Calculated properties

InAlN2 (indium aluminum nitride) in P3m1 ((11-20) in-plane biaxial strain of +2%) was studied in GGA-PBEsol, where its total energy per atom referenced to zero strain equals 9.990 meV/atom and its average in-plane stress (σ_xx + σ_yy)/2 (tensile > 0) equals 6.220 GPa. In2SbCl in Pmn2_1 (uniaxial strain ∥ [010]: -2%) was studied in GGA-PBEsol, where its longest In–neighbour distance in the first coordination sphere equals 3.193 Å and its avg. transverse strain ε_T equals 0.552 %. Within GGA-PBEsol, the Zr-Ta compound ZrTa2 in Fd-3m (remark: without LO-TO splitting) is found to have a highest-frequency Γ mode without LO–TO splitting of 228 cm⁻¹. Within rev-vdW-DF2, PbGeBiAs in R3m ((10-10) in-plane biaxial strain of +0.75%) is found to have a cell volume per atom of 29.3 Å^3/atom. LuOBiS2 in P4/nmm was studied in r2SCAN+D3(BJ) (remark: without LO-TO splitting), where its highest-frequency Γ mode without LO–TO splitting equals 537 cm⁻¹. tetragonal spinel CoV2O4 was studied in PBE+U, where its largest local magnetic moment (spin contribution) equals 2.690 μ_B. Experimentally, CoV2O4 (spinel, ferrimagnetic, Fd-3m) has an ordered moment of 3.05 μB (for Co, 5 K, neutron diffraction). SrPbSi2O6 in P4/mmm was studied in MACE-MPA-0 (machine-learned potential), where its C44 equals 198.9 GPa. Within GGA-PBEsol, Hf2SiRuN4 in Pmmm is found to have a total magnetic moment per atom of 0.05 μB/atom. Within LDA, BiSb3Te6 in Cm ((100) in-plane biaxial strain of +1%) (remark: doubtful) is found to have a density of electronic states g(E) within roughly 0.2 eV on either side of the Fermi level of 0.052 states/eV per atom. Li2PdIn in F-43m (-2% uniaxial strain along [111]) was studied in GGA-PBE, where its DOS at E_F equals 0.377 states/eV per atom, its ⟨v_F⟩ equals 8.736 10⁵ m/s, its total energy per atom referenced to zero strain equals 1.988 meV/atom and its uniaxial stress (tension positive) equals -1.956 GPa. Na3Ag2Cl5 (sodium silver chloride) in C2/m (+1.5% [001] uniaxial strain, lateral dimensions fixed) was studied in GGA-PBE, where its average distance from each atom to its closest neighbor equals 2.827 Å, its shortest Ag–X distance (X in the first shell) equals 2.826 Å and its longest Ag–neighbour distance in the first coordination sphere equals 2.830 Å. CdTaVO6 in P-1 was studied in LDA, where its theoretical minimum vertical band gap equals 2.113 eV. Mg2LaSbO6 in R-3 was studied in WC (remark: doubtful: it includes the strain energy of another functional's geometry), where its formation energy from the elements equals -2.46 eV/atom. Within PET-OMat-S (machine-learned potential), ZrSiC2 in P3m1 is found to have a VRH shear modulus G of 47.34 GPa, a VRH-averaged elastic modulus E of 128.9 GPa, a C11 of 273.3 GPa, a C12 of 86.75 GPa, a C13 of 86.44 GPa and a C33 of 330.6 GPa. KCuH3 (potassium copper hydride) in I4/mcm (+2.4% [110] uniaxial strain, lateral dimensions fixed) was studied in r²SCAN (remark: doubtful: the cells may differ in a second way, such as a distortion that only some of them made, so their differences needn't come from the stated change), where its total energy per atom referenced to zero strain equals -0.320 meV/atom and its uniaxial stress (tension positive) equals 0.481 GPa. Within r²SCAN, WO3 (tungsten trioxide) in Pm-3m (-3% [110] uniaxial strain, lateral dimensions fixed) is found to have a total energy per atom referenced to zero strain of 18.11 meV/atom and a uniaxial stress (tension positive) of -13.84 GPa.